DFT results

With HSE, we obtain for FeCo2Ni (I-4m2) (-0.8% biaxial strain in the (001) plane) a net spin moment of 1.86 Bohr magnetons per atom.
Calculations on NbMnIn (P63/mmc) with HISS yield a net spin moment of 0.86 Bohr magnetons per atom.
Calculations on ZrSnO4 (P-421m) with AM05 (remark: doubtful: it includes the strain energy of another functional's geometry) yield a relative energy E_rel (reference: I41md ordering) of 1.360 meV atom⁻¹.
With r²SCAN, we obtain for monoclinic MgMn2O3 (C2/m) a V/N of 10.4 A^3/atom.
When unstrained Ni3Sn (P63/mmc) is measured, the band gap is 0 eV (a metal, no gap). With HSEsol, we obtain for L12 Ni3Sn (Pm-3m) (ε_biax = +1% in the (001) plane) a calculated electronic band gap of 0.00 eV.
With DFT-LDA, we obtain for Y2Ga4AlInN8 (Amm2) a calculated electronic band gap of 1.23 eV.
With r²SCAN, we obtain for orthorhombic AuCs3Ge4 (Pmmn) an effective mass of electrons of 0.69 mₑ.
Calculations on CsCdCoH6 (P312) (at 6 GPa) with HSE yield a calculated minimum vertical band gap of 4.227 eV and a harmonic mean of the directional hole effective masses of 0.673 mₑ.
Calculations on cubic FeSi (Pm-3m) (uniaxial [001] strain of -1.5%, laterally clamped) with MS2 yield an electronic DOS in a window of about ±0.2 eV centered on the Fermi energy of 0.086 states/eV per atom, an E(ε) − E(0) of 3.860 meV atom⁻¹ and a σ_uniaxial (tensile > 0) of -8.218 GPa.
With GGA-PBEsol, we obtain for Rb4Te3Se (Pm) (+3% biaxial strain in the (001) plane) a V/N of 38.1 A^3/atom.
With r2SCAN+SOC, we obtain for MgLa2Zn3Al4 (P-4m2) an electronic DOS in a window of about ±0.2 eV centered on the Fermi energy of 0.287 states/eV per atom.
With r²SCAN, we obtain for tetragonal ordered CdS0.5Te0.5 (I-42d) a lattice parameter along the a axis of 6.224 Å, a c lattice constant of 12.40 Å, a crystallographic density D_x of 5.315 g/cc and a mean nearest-neighbor separation of 2.633 Å.
With r2SCAN+D4, we obtain for monoclinic C7H3IN4 (P2_1) (at 1.5 gigapascals) a calculated electronic band gap of 2.60 eV.
With DD-r2SCANH, we obtain for orthorhombic CH3GeNO (Pnma) (at 6 gigapascals) a calculated electronic band gap of 7.98 eV.
Calculations on orthorhombic Ag2PbSnTe4 (Fmm2) with HSE yield an effective mass of electrons of 0.70 mₑ.
With HSE, we obtain for rhombohedral BiS3Sc (R3c) a calculated electronic band gap of 2.47 eV.